Computed values

1. Ta4AlC3 [P63/mmc]: r²SCAN+D3 isotropic shear modulus 163 GPa, isotropic Young's modulus 405 GPa, isotropic Poisson's ratio 0.238, elastic constant C11 498 GPa, elastic constant C12 139 GPa, elastic constant C13 148 GPa; vs expt.: shear modulus 132 GPa (β, 413 MAX phase), Young's modulus 324 GPa, Poisson's ratio 0.23 (β)
2. CdCl2-type nickel chloride [R-3m]: optB88-vdW calculated least direct gap 1.33 eV; vs expt.: band gap 4.7 eV (single crystal, 100 K, photoconductivity)
3. orthorhombic LaFeO3 [Pnma]: HSE06+D3 spin moment of Fe 3.96 μB; vs expt.: ordered moment 4 μB (for Fe, 290 K, neutron powder diffraction)
4. K₂Te (potassium telluride) [Fm-3m]: PBE+D3 lattice constant a 8.081 Å; vs expt.: a = 8.15 Å (fluorite, X-ray diffraction)